{"formula": "Hf₄N₃", "sg": "I4̄3m, #217", "xc": "r2SCAN meta-GGA", "theoretical electronic band gap [eV]": 0.0}
{"formula": "GeSbSe", "sg": "Pnna, #52", "xc": "HSE06+D3", "theoretical electronic band gap [eV]": 1.5}
{"formula": "Y₆BeI₁₂", "sg": "Pm, #6", "xc": "HSE06 hybrid DFT", "theoretical electronic band gap [eV]": 0.3}
{"formula": "RbZnBrCl₂", "sg": "Pnma, #62", "xc": "DD-RSH-CAM with spin-orbit coupling", "theoretical electronic band gap [eV]": 7.1}
{"formula": "Bi₂OS₂", "sg": "P4/nmm, #129", "measured": "optical gap = 0.99 eV (from a Tauc plot that assumes a direct transition, at an unstated temperature, by diffuse reflectance, on a powder)", "xc": "HSE06+D3", "theoretical electronic band gap [eV]": 1.2}
{"formula": "La₂Th₃O₉", "sg": "I4̄m2, #119", "xc": "HSE06 hybrid DFT", "theoretical electronic band gap [eV]": 4.4}
{"formula": "Cs6Ni3Sb2P4", "sg": "Cmcm", "xc": "r2SCAN meta-GGA", "theoretical electronic band gap [eV]": 0.5}
{"formula": "CaPb₄Te₅", "sg": "I4/mmm, #139", "xc": "HSE06 hybrid DFT", "theoretical electronic band gap [eV]": 1.4}
{"formula": "NiPt₂Se₃", "sg": "P4₂/mbc, #135", "xc": "HSE06 hybrid DFT", "theoretical electronic band gap [eV]": 1.1}
{"formula": "GaAlSi₂As₂", "sg": "P3m1, #156", "xc": "TASK", "theoretical electronic band gap [eV]": 1.0}
{"formula": "KLaTe₂", "sg": "R3̄m, #166", "xc": "HSE06 hybrid DFT", "theoretical electronic band gap [eV]": 2.2}
{"formula": "Rb₂BaCu", "sg": "P3̄m1, #164", "xc": "r2SCAN meta-GGA", "theoretical electronic band gap [eV]": 0.0}
{"formula": "BiCoMnO₅", "sg": "Pbam, #55", "xc": "r2SCAN+U", "theoretical electronic band gap [eV]": 0.5}
{"formula": "K₃SbSe₃", "sg": "P2₁3, #198", "xc": "HSE06 hybrid DFT", "theoretical electronic band gap [eV]": 3.1}
{"formula": "Sc₂GeSe₄", "sg": "R3̄m, #166", "xc": "HSE06 hybrid DFT", "theoretical electronic band gap [eV]": 1.8}
{"formula": "K4BaU3O12", "sg": "Fmm2", "xc": "HSE06 hybrid DFT", "theoretical electronic band gap [eV]": 3.9}
{"formula": "KPbTiTaO₆", "sg": "R3m, #160", "xc": "HSE06 hybrid DFT", "theoretical electronic band gap [eV]": 3.8}
{"formula": "Sr₂PaP₃", "sg": "Fddd, #70", "xc": "r2SCAN+rVV10", "theoretical electronic band gap [eV]": 1.1}
{"formula": "TlAgCd₂Te₄", "sg": "Pmn2₁, #31", "xc": "HSE06 hybrid DFT", "theoretical electronic band gap [eV]": 0.8}
{"formula": "LiGaGe₂Si₅As₂", "sg": "P1, #1", "xc": "HSE06 hybrid DFT", "theoretical electronic band gap [eV]": 1.2}
{"formula": "Ag₂CuF₈", "sg": "P2₁/c, #14", "xc": "HSE06 hybrid DFT", "theoretical electronic band gap [eV]": 1.3}
{"formula": "IrPtP₄", "sg": "P2₁/c, #14", "xc": "HSE06 hybrid DFT", "theoretical electronic band gap [eV]": 0.9}
{"formula": "Ba₃Lu₂YInO₉", "sg": "R3, #146", "xc": "HSE06 hybrid DFT", "theoretical electronic band gap [eV]": 4.8}
{"formula": "AlBPN", "sg": "R3m", "xc": "HSE06 hybrid DFT", "theoretical electronic band gap [eV]": 1.5}